{"compound": "Gd2S3-type yttrium oxide", "space_group": "Pnma", "system": "+1.6% biaxial strain parallel to (001)", "method": "DFT-HSE06", "calculated smallest direct gap [eV]": 4.273, "observed": "unstrained Y2O3 (bixbyite, Ia-3): band gap 5.5 eV"}
{"compound": "γ-GaSe", "space_group": "R3m", "system": "+1% uniaxial strain along [11-20]", "method": "rev-vdW-DF2", "calculated smallest direct gap [eV]": 0.563, "observed": "unstrained GaSe (R3m): band gap 2.0 eV"}
{"compound": "rock-salt gallium nitride", "space_group": "Fm3̄m", "system": "+1.5% biaxial strain parallel to (110)", "method": "DD-RSH-CAM", "calculated smallest direct gap [eV]": 3.830, "observed": "unstrained GaN (2H, P63mc): band gap 3.39 eV (300 K)"}
{"compound": "AlIn₂ScN₄", "space_group": "P4/mmm", "method": "SCAN", "calculated smallest direct gap [eV]": 1.805}